Simulation summary

- ordered TiSi0.5Ge0.5 (No. 187): r2SCAN (remark: doubtful: it includes the strain energy of another functional's geometry) formation energy per atom -0.44 eV per atom
- δ2-MoN, +1.5% uniaxial strain along [0001]: PBE volume 10.1 Å^3/atom; vs measured: unstrained MoN (P63mc): volume 10.01 Å³/atom (diffraction)
- AlBNP (P3m1), on the lattice of GaBNP: r2SCAN wavenumber of the lowest-lying optical phonon at the Brillouin zone centre (negative if imaginary) 195.8 cm-1
- bixbyite In2O3: PBE volume 13.6 Å^3/atom; vs measured: volume 12.94 Å³/atom (diffraction)
- BiSbS2 (P3m1), +3.6% biaxial strain in the (0001) plane: PBE+D3(BJ) volume 26.3 Å^3/atom
- As2Bi2Nb3Ta (No. 25), +3% uniaxial strain along [001]: LDA volume 19.9 Å^3/atom
- HgSeTe2Zn2 (No. 156), +4.5% biaxial strain in the (10-10) plane: PET-OMAD-S (machine-learned potential) E(ε) − E(0) 27.60 meV per atom, mean in-plane normal stress in the tension-positive convention 3.355 GPa
- Al2PAs (P3m1), -0.75% biaxial strain in the (0001) plane: GFN1-xTB (tight binding) E(ε) − E(0) 1.114 meV per atom, mean in-plane normal stress in the tension-positive convention -1.125 GPa
- In3GaAlP5 (Imm2): LAK harmonic average of the effective mass of holes over crystal directions 0.280 m_e
- Sr2TiMnO6 (Fm-3m), +2.4% biaxial strain in the (001) plane: r2SCAN maximum local spin moment 2.713 μ_B
- FeLaO3 (No. 221), at 3 GPa: PBEsol total magnetic moment per atom 0.53 μB per atom; vs measured: FeLaO3 (orthorhombic perovskite, Pnma) at ambient pressure: saturation moment per atom 0.0088 μB (single crystal, in a saturating field, weak ferromagnetic moment of canted antiferromagnet, bulk)
- Mo2Pt6W (No. 12): SCAN (remark: doubtful: it includes the strain energy of another functional's geometry) formation energy per atom -0.48 eV per atom